{"formula": "MoP", "sg": "P6̄m2", "xc": "PBEsol", "ΔEf [eV atom⁻¹]": -0.77}
{"formula": "PbSnSeS₂", "case": "freestanding sheet", "xc": "rev-vdW-DF2", "ΔEf [eV atom⁻¹]": -0.37}
{"formula": "rutile TiO₂", "sg": "P4₂/mnm", "xc": "r2SCAN", "ΔEf [eV atom⁻¹]": -3.32, "experimental value": "formation enthalpy -943.9 kJ/mol (298 K, CODATA review of thermochemical data)"}
{"formula": "Au₂P₃", "sg": "C2/m", "xc": "PET-OMat-S (machine-learned potential)", "ΔEf [eV atom⁻¹]": -0.15, "experimental value": "formation enthalpy -0.209 eV/atom (single crystal, 298 K)"}